Simulation summary

orthorhombic tungsten phosphide by GGA-PBE → mean density of states in a window of roughly ±0.2 eV centred on EF 0.415 states/eV per atom
Zr4CoAu (space group I422) by RPBE → mean density of states in a window of roughly ±0.2 eV centred on EF 1.283 states/eV per atom
WMo5(1 0 0) surface (space group P2/m), 8.2 Å thick film by GGA-PBE → mean density of states in a window of roughly ±0.2 eV centred on EF 0.743 states/eV per atom
NiPt (space group P-6m2) by vdW-DF-cx → mean density of states in a window of roughly ±0.2 eV centred on EF 1.833 states/eV per atom, Fermi velocity averaged over the Fermi surface 2.415 10⁵ m/s, spin polarisation in the vicinity of the Fermi level -75.48 %, largest on-site spin moment 0.806 Bohr magnetons [lab value: Ni0.5Pt0.5 (alloy, Fm-3m): ordered moment = 0.28 μB (for Ni, magnetic diffuse neutron scattering)]
Cu3Sn, (0001) slab, film thickness ~9 Å by DFT-LDA → mean density of states in a window of roughly ±0.2 eV centred on EF 0.277 states/eV per atom
W4GaS8(0 0 1) surface (space group F-43m), 14.7 Å thick film by GGA-PBE → mean density of states in a window of roughly ±0.2 eV centred on EF 0.479 states/eV per atom
Sc2In, (10-10) slab, thickness ≈ 9 Å, Hf substituted for the outermost Sc by GGA-PBE → mean density of states in a window of roughly ±0.2 eV centred on EF 1.203 states/eV per atom
CoPtCu5 (space group Cm) by GGA-PBEsol → mean density of states in a window of roughly ±0.2 eV centred on EF 0.716 states/eV per atom, spin polarisation in the vicinity of the Fermi level -53.28 %, largest on-site spin moment 1.581 Bohr magnetons
YMnAl, (100) slab, ca. 10 Å thick, in the ordered crystal's own setting, outermost Al sites occupied by Ga by r²SCAN → mean density of states in a window of roughly ±0.2 eV centred on EF 0.759 states/eV per atom, spin polarisation in the vicinity of the Fermi level -21.20 %, largest on-site spin moment 3.824 Bohr magnetons
NdRh2Si2(1 0 0) surface (space group I4/mmm), 8.0 Å thick film by GGA-PBE → mean density of states in a window of roughly ±0.2 eV centred on EF 0.531 states/eV per atom
CoCuSi2 (space group Pmc2_1) by GGA-PBEsol → mean density of states in a window of roughly ±0.2 eV centred on EF 0.304 states/eV per atom
Sc2Ni2Sn(1 0 0) surface (space group P4/mbm), 3.5 Å thick film by DFT-LDA → mean density of states in a window of roughly ±0.2 eV centred on EF 0.629 states/eV per atom
HfTa2C3(0 1 0) surface (space group Immm), 6.7 Å thick film by optB88-vdW → mean density of states in a window of roughly ±0.2 eV centred on EF 0.217 states/eV per atom
In2AlP2Sb(1 0 0) surface (space group I4mm), 5.6 Å thick film by GGA-PBE (remark: doubtful) → mean density of states in a window of roughly ±0.2 eV centred on EF 0.505 states/eV per atom
AgAl(11-20) surface (space group R-3m), 7.4 Å thick film by r2SCAN+SOC → mean density of states in a window of roughly ±0.2 eV centred on EF 0.299 states/eV per atom
TiNbRu2(1 1 0) surface (space group Fm-3m), 6.6 Å thick film by r²SCAN (remark: doubtful) → mean density of states in a window of roughly ±0.2 eV centred on EF 0.612 states/eV per atom
Co2Al5(1 1 0) surface (space group C2/m), 10.4 Å thick film by r²SCAN → mean density of states in a window of roughly ±0.2 eV centred on EF 0.541 states/eV per atom
IrCoAl2, (110) film, about 8 Å thick by GGA-PBEsol → mean density of states in a window of roughly ±0.2 eV centred on EF 0.629 states/eV per atom
ruthenium aluminide (RuAl), (110) slab, thickness ≈ 11 Å, Si substituted for the outermost Al by GGA-PBE → mean density of states in a window of roughly ±0.2 eV centred on EF 0.760 states/eV per atom
Janus PtSSe by WC (remark: doubtful) → mean density of states in a window of roughly ±0.2 eV centred on EF 0.160 states/eV per atom
FeCu4Al5 (space group P4/mmm) by GGA-PBEsol → mean density of states in a window of roughly ±0.2 eV centred on EF 0.246 states/eV per atom, arithmetic mean of the Voigt and Reuss shear moduli 58.94 GPa, isotropic Young's modulus in the Voigt–Reuss–Hill (VRH) scheme 155.5 GPa, elastic stiffness constant C11 188.3 GPa, elastic stiffness constant C12 120.7 GPa, elastic stiffness constant C13 125.6 GPa
MnFeCo(1 0 0) surface (space group Fmm2), 6.8 Å thick film by GGA-PBE → mean density of states in a window of roughly ±0.2 eV centred on EF 1.178 states/eV per atom, spin polarisation in the vicinity of the Fermi level -17.94 %, largest on-site spin moment 4.183 Bohr magnetons
beta-ZrSi (space group Cmcm), (010) surface, 19.9 Å film by PBE+SOC → mean density of states in a window of roughly ±0.2 eV centred on EF 0.580 states/eV per atom
B1 tantalum carbide(1 1 0) surface, 7.8 Å thick film by r²SCAN (remark: doubtful: the k-mesh, or the interpolation on it, may be too coarse) → mean density of states in a window of roughly ±0.2 eV centred on EF 0.380 states/eV per atom
RuNiAl3(1 1 0) surface (space group I4mm), 8.7 Å thick film by r²SCAN → mean density of states in a window of roughly ±0.2 eV centred on EF 0.421 states/eV per atom
MoSi2C3 (space group Imm2) by GGA-PBEsol → mean density of states in a window of roughly ±0.2 eV centred on EF 0.467 states/eV per atom
Cu2As (space group P4/nmm) by GGA-PBEsol → mean density of states in a window of roughly ±0.2 eV centred on EF 0.359 states/eV per atom
PbGeO4, (010) slab, film thickness ca. 10 Å, Miller indices {110} in the underlying tetragonal lattice, Se substitution at the outermost O positions by GGA-PBE → mean density of states in a window of roughly ±0.2 eV centred on EF 0.328 states/eV per atom
rhombohedral bismuth(0001) surface (space group R-3m), 15.5 Å thick film by GGA-PBEsol (remark: doubtful) → mean density of states in a window of roughly ±0.2 eV centred on EF 0.143 states/eV per atom
Ta2NbCN2(0 1 0) surface (space group Amm2), 18.3 Å thick film by DFT-LDA → mean density of states in a window of roughly ±0.2 eV centred on EF 0.372 states/eV per atom
ordered Hf0.5Ti0.5Si2(1 1 0) surface (space group F222), 8.5 Å thick film by GGA-PBEsol → mean density of states in a window of roughly ±0.2 eV centred on EF 0.593 states/eV per atom
La2Ni2I (space group P-6m2) by GGA-PBEsol → mean density of states in a window of roughly ±0.2 eV centred on EF 0.920 states/eV per atom